Simulation summary

Calculations on the (010) surface of Sr2HfTe4 (space group Pbam) (13.1 Å film) with DFT-HSE06 yield an electron affinity of 3.43 eV.
With r2SCAN+SOC, we obtain for a neutral vanadium-on-ruthenium antisite in RuV$_7$ (space group Im$\bar{3}$m) (32-atom cell) a density of states within about 0.4 eV of the Fermi level of 1.315 states/eV per atom.
Calculations on HfCrAuSi2 (space group I-4m2) with DFT-PBEsol yield a density of states within about 0.4 eV of the Fermi level of 0.713 states/eV per atom, a spin polarisation near the Fermi level of -19.38 % and a largest spin moment on one atom of 1.489 μB.
Calculations on Zn substituting for Cu in Ca2AuCu (space group P4/mmm) (1 in 8) with DFT-r2SCAN yield a lattice constant a of 5.043 Å, a lattice constant c of 3.598 Å, a mean distance from the doped site to its 8 nearest neighbours of 3.130 Å and a change in volume per atom of 0.400 %.
With PET-OMat-S (machine-learned potential), we obtain for Cu$_2$MgSe$_3$SiTe (space group Cm) a bulk modulus of 56 GPa.
Calculations on Hf5Zn (space group Cmmm) with DFT-r2SCAN yield a density of states within about 0.4 eV of the Fermi level of 0.949 states/eV per atom.
With TM, we obtain for Au substituting for Ag in SrAgSi (space group I-4m2) (1 in 10) a density of states within about 0.4 eV of the Fermi level of 0.545 states/eV per atom.
With DFT-HSE06, we obtain for the (100) surface of SrSiAs2O8 (space group C2/m) (3.9 Å film) a theoretical band gap of 1.10 eV.
Calculations on a Pb$_\text{Bi}$ center in BiInMg$_2$ (space group P4/mmm) (1 in 8) with DFT-r2SCAN yield a density of states within about 0.4 eV of the Fermi level of 0.353 states/eV per atom.
With PET-OMat-S (machine-learned potential), we obtain for orthorhombic calcium stannate a volume of 12.9 Å³/atom. Measurements on it find a volume of 12.42 Å³/atom (diffraction).
Calculations on a Te$_\text{I}$ center in γ-silver sulfide iodide (1 in 9) with DFT-HSE06 yield a theoretical widest gap near the Fermi level of 0.945 eV, a net spin moment of the cell of 1 μB and a largest spin moment on one atom of 0.292 μB. As measured, undoped Ag3SI (β, Pm-3m) has an optical gap of 1.11 eV (298 K, annealed, photoacoustic spectroscopy).
Calculations on a V$_\text{Ti}^{×}$ center in Pd$_3$TiZn$_2$ (space group P4/mmm) (24-atom cell, from the pure elements) with MACE-MPA-0 (machine-learned potential) yield a defect formation energy of 2.02 eV.
Calculations on In$_3$LaMgSr$_3$ (space group R3m) with DFT-HSE06 yield a theoretical band gap of 0.00 eV.
With r2SCAN+SOC, we obtain for a V$_\text{Hf}^{×}$ center (next to 8 Zn) in Hf$_4$IrZn$_3$ (space group Pmmm) (32-atom cell) a density of states within about 0.4 eV of the Fermi level of 0.495 states/eV per atom.
With DFT-HSE06, we obtain for the (100) surface of W2RuPt (space group I4/mmm) (7.8 Å film) a work function of 4.77 eV.
With r2SCAN+SOC, we obtain for the (110) surface of AgGaSc$_2$ (space group P4/mmm) (7.0 Å film) a theoretical band gap of 0.00 eV.